DFT results

| compound | space group | system | theory | computed VBM–CBM gap [eV] | expt. |
|---|---|---|---|---|---|
| Pd4Ta | #87 | - | r²SCAN+rVV10 | 0.00 | - |
| CdZn3Se4 | R3m | +1.2% biaxial strain in the (11-20) plane | GW (G0W0@r²SCAN) | 1.86 | CdZn3Se4 (alloy, F-43m): band gap 2.46 eV (film, 15 K, photoluminescence) |
| RuCaSr2O6 | #87 | - | mBEEF | 0.00 | - |
| BSe | #166 | +2% biaxial strain in the (0001) plane | LMBJ | 2.47 | - |
| AlGaNP | #160 | +1% biaxial strain in the (0001) plane, other dimensions held | r²SCAN+rVV10 | 0.00 | - |
| SrCaAu2P2 | P-3m1 | on the lattice of SrCaAg2P2 | hybrid DFT (HSE06) | 0.00 | - |
| Co2SbAsS2 | #4 | +3% uniaxial strain along [001] | DFT (LDA) | 0.40 | - |
| Cu2ZnSiS4 | Pmn21 | - | DD-RSH-CAM | 3.30 | band gap 3.04 eV (orthorhombic, wurtzite-derived) |